Calculated properties

CdZnSSe (P3m1), biaxial ε_∥ = -1%, (0001) plane | PBE | volume: 24.3 Å³/atom
Hf3Zr3Al2N2 (Amm2), biaxial ε_∥ = +2.4%, (100) plane | PBEsol | theoretical band gap: 0.00 eV
RbOs2Se6 (Fd-3m) | MACE-MPA-0 (machine-learned potential) | formation energy: -0.12 eV/atom
rutile TiO2 (P42/mnm), biaxial ε_∥ = +0.75%, (100) plane | LDA | theoretical smallest direct gap: 1.785 eV; vs experiment: unstrained TiO2 (rutile, P42/mnm): smallest direct gap = 3.2 eV
3R-WS2 (R3m), +2.4% shear strain between [1-100] and [0001] | LDA (remark: without LO-TO splitting) | highest zone-center phonon frequency: 438 cm-1; vs experiment: WS2 (P63/mmc): highest zone-centre phonon = 438 cm⁻¹ (at 300 K, by infrared reflectance, on a pressed pellet)
InGaTe2 (I222) | HSE06 (remark: doubtful: the step to a band edge, which was taken from another method's bands, may not hold here) | theoretical smallest direct gap: 0.509 eV
Sn3Ge5 (P3m1) | PBEsol | lattice constant a: 4.226 Å | lattice constant c: 14.03 Å | density: 5.506 g/cm³ | mean distance to the nearest neighbour: 2.572 Å
HfZrC2 (P4/mmm) | PET-MAD-S 1.6 (machine-learned potential) | lowest optical phonon at the zone centre (negative if imaginary): 164.2 cm⁻¹
CoAu2AgSn4 (P2/m), uniaxial [010] strain of +1% | vdW-DF-C09 | density of states within about 0.2 eV of the Fermi level: 0.580 states/eV per atom | largest spin moment on one atom: 0.000 μB
CsSbI4 (Cmmm) | r2SCAN (remark: doubtful) | hole mass (harmonic mean over directions): 1.307 m_e
SnMoSe4, sheet, +2.4% uniaxial strain in its plane, at right angles to a shortest lattice vector, other dimensions held | PBE | theoretical band gap: 0.00 eV
Y3In2Al3N8 (Cm), -2.4% (001) biaxial strain, out-of-plane dimension fixed | PBEsol | energy relative to the unstrained cell: 20.21 meV/atom | mean in-plane stress, positive in tension: -11.97 GPa
NbWS3Te (P3m1), biaxial ε_∥ = -1.5%, (0001) plane | PBE+D3(BJ) | strain normal to the (0001) plane: 0.903 %
Sr2SnO4 (I4/mmm), at the lattice parameters of Sr2TiO4 | PBEsol | static dielectric constant: 16.6
Al2RuFeO6 (R3), biaxial ε_∥ = +2.25%, (0001) plane | PET-OMat-S (machine-learned potential) | energy relative to the unstrained cell: 11.54 meV/atom | mean in-plane stress, positive in tension: 8.140 GPa
TiWS3Se (P3m1) | MACE-MPA-0 (machine-learned potential) (remark: doubtful: it includes the strain energy of another functional's geometry) | formation energy: -0.85 eV/atom
CdZn5Te6 (C222) | GLLB-SC | mean electron effective mass: 0.08 m_e
Ti2VCN2 (P-3m1) | PBEsol (remark: doubtful) | density of states within about 0.2 eV of the Fermi level: 0.470 states/eV per atom
TlI, two-dimensional (2D) nanosheet, ε_biax = +3% in plane | MACE-MPA-0 (machine-learned potential) | energy relative to the unstrained cell: 8.307 meV/atom | mean in-plane stress, positive in tension: 0.644 N/m
BaSi2 (P6/mmm), at 0.5 GPa | PBEsol | change in volume: -0.828 %
GeS (R3m), -1% uniaxial strain along [0001] | PBEsol0 (remark: doubtful: the step to a band edge, which was taken from another method's bands, may not hold here) | theoretical smallest direct gap: 0.698 eV; vs experiment: unstrained GeS (Pnma): smallest direct gap = 1.6 eV (single crystal, room-temperature absorption)
CuAu-I ordered InGaAs2 (P-4m2) | r2SCAN | theoretical smallest direct gap: 0.299 eV; vs experiment: Ga0.5In0.5As (alloy, F-43m): band gap = 0.75 eV
Cd3SeTe2 (C2/m) | PBEsol | volume: 25.5 Å³/atom
Cd2AsI (P3m1) | AM05 | formation energy: -0.24 eV/atom